First-principles data

Formula	Symmetry	Case	Theory	Remark	Volume [Å³/atom]	measured
copper iron tin sulfide	I-42m, no. 121	-	PET-OMat-S (machine-learned potential)	not the ground state	20.0	volume 19.91 Å³/atom (diffraction)
Al5 Fe6 Ga1	Cmmm, no. 65	ferromagnetically ordered	BEEF-vdW	-	12.0	-
Ca2 Cd1 O3	Immm, no. 71	-	MACE-MPA-0 (machine-learned potential)	-	13.9	-
Ba5Sr3Ca2Zn2	I4mm	I4mm order with 53% unlike pairs	PET-OMat-S (machine-learned potential)	-	47.8	-
Hf1 O6 Pb2 Sn1	Fm-3m, no. 225	-	DFT-r2SCAN	-	13.8	-
Pt2 Sc1 Si2	I4/mmm, no. 139	-	MACE-MPA-0 (machine-learned potential)	-	16.2	-
Bi1 Pd8 Sn2	C2/m, no. 12	-	DFT-PBEsol	-	16.5	-
As4 Ba3 Cu2 Mg2	P-3m1, no. 164	-	DFT (LDA)	-	24.5	-
Ag3 Al2 Sr1	P6/mmm, no. 191	-3% strain applied along the [0001] axis	MACE-MPA-0 (machine-learned potential)	-	21.3	-
As1 Ga3 N2	R3, no. 146	under 1.5 GPa pressure	SevenNet-l3i5 (machine-learned potential)	-	15.0	-
YOI	R-3m	+1.2% biaxial strain in the (0001) plane	SevenNet-l3i5+D3(BJ) (machine-learned potential)	-	23.5	-
Ag4 Ru1 Sc5	P4/mmm, no. 123	-	MS1	-	19.2	-
H6 Mn1 Na1 Pb1	F-43m, no. 216	-	MACE-MPA-0 (machine-learned potential)	-	10.8	-
Ag2 Ca1 Si2	I4/mmm, no. 139	(100) in-plane biaxial strain of -1.2%	DFT-HSE06	-	18.9	-
Ag2 Al1 Ba1 Mg1	I-4m2, no. 119	+0.5% strain applied along the [110] axis	DFT-PBEsol	-	24.2	-
Re1 S8 Ti2 V1	Imm2, no. 44	-	HSE06+D3(BJ)	-	16.9	-
Bi4 Pt4 Ti3	I-42m, no. 121	(100) in-plane biaxial strain of +2%	PET-OMAD-S (machine-learned potential)	-	22.8	-
B1 Co6 Ge2	P-62m, no. 189	-	DFT-r2SCAN	doubtful	10.6	-
Co1 Cu1 Ni2 Sn4	P-3m1, no. 164	-	SevenNet-l3i5 (machine-learned potential)	-	17.7	-
Ga4 N1 P2 Sb1	Pmm2, no. 25	-	PET-MAD-S 1.6 (machine-learned potential)	-	19.5	-
C₈H₅ClN₄	P-1, no. 2	under 4.5 GPa pressure	vdW-DF3-opt2	doubtful: the cell isn't fully relaxed	8.8	C8H5ClN4 (P-1) at ambient pressure: volume 11.48 Å³/atom (187 K, diffraction)
Co3 Ni2	P4/mmm, no. 123	(110) in-plane biaxial strain of +2.25%	MEAM (force field)	-	11.2	-
Cd1 O6 Se1 Sr2	Fm-3m, no. 225	-	r2SCANh	-	12.7	-
Ge2 Hg1 Ni8 Zn5	Cmmm, no. 65	-	DFT-PBEsol	-	12.1	-